Calculated properties

Calculations on monoclinic CoNbO₄ in #12 with r2SCAN yield a magnetic moment of 0.00 μB/atom. With r²SCAN+rVV10, we obtain for monoclinic Hg₂ZnTe₃(010) in #9 (remark: about 0.3 eV less on a face of like energy) a semilocal electron affinity of 4.74 eV and a semilocal ionisation energy of 5.05 eV. With r2SCAN, we obtain for monoclinic MgAl₂Si₁₀O₂₄ in #8 a computed band gap of 5.67 eV. With r2SCAN, we obtain for tetragonal zinc orthogermanate (Zn₂GeO₄) in #91 a volume of 10.4 Å³/atom. Measurements on Zn2GeO4 (R-3) find a volume of 13.41 Å³/atom (diffraction). Calculations on Ag2Ta3S6 in P63/mmc with r2SCAN yield a computed band gap of 0.00 eV. Calculations on monoclinic scandium dioxide (ScO₂) in #12 with HSE06 yield a computed least direct gap of 5.46 eV. Calculations on triclinic La₁₆TbIr₁₅O₄₈ in #1 with r²SCANh yield a formation energy of -2.34 eV/atom. With r²SCAN+rVV10, we obtain for monoclinic CaBiMn₂GaO₈ in #11 a shear modulus of 55 GPa and a Young's modulus of 147 GPa. Calculations on the (131) surface of GdAl in Pbcm with r2SCAN yield a work function of 3.62 eV. Calculations on rhombohedral Sr₃SnSeS₃ in #160 with r2SCAN yield a magnetic moment of 0.00 μB/atom. Calculations on monoclinic Sc₃Ti₃N₅ in #14 with r2SCAN yield a formation energy of -1.92 eV/atom. With r2SCAN, we obtain for orthorhombic NaZr₅N₇ in #63 a volume of 13.1 Å³/atom. With HSE06, we obtain for orthorhombic Li₃Cu₂Al₅Se₄S₆ in #21 a magnetic moment of 0.00 μB/atom. With r²SCAN+rVV10, we obtain for rhombohedral Sr₂IrAl(0001) in #160 a surface energy of 0.36 J/m2. Calculations on triclinic K₇NdIrTa₇O₂₄ in #1 with r²SCANh (remark: 4f moments left out) yield a magnetic moment of 0.00 μB/atom. With r2SCAN, we obtain for tetragonal Cu₂AuAl in #139 (without spin polarization) a formation energy of -0.24 eV/atom. With HSE06, we obtain for orthorhombic PbCd₂O₄ in #55 a computed least direct gap of 1.27 eV. Calculations on Rh2TaVO8 in Imm2 with r²SCAN+rVV10 yield a magnetic moment of 0.00 μB/atom. With r2SCAN, we obtain for rhombohedral Sr₃LaAl₈ in #160 a volume of 23.1 Å³/atom. With r2SCAN, we obtain for monoclinic Gd₂O₂(SeO₄) in #15 a formation energy of -2.52 eV/atom. With r2SCAN, we obtain for hexagonal PtAg₂ in #194 a computed band gap of 0.00 eV. With r2SCAN, we obtain for monoclinic RbTl₃Cr₂V₂Cl₁₂ in #6 a volume of 25.8 Å³/atom. Calculations on monoclinic Ge₃Te₂O₁₂ in #14 with HSE06 yield a magnetic moment of 0.00 μB/atom. Calculations on hexagonal Lu₂N in #194 with r2SCAN yield a formation energy of -1.20 eV/atom.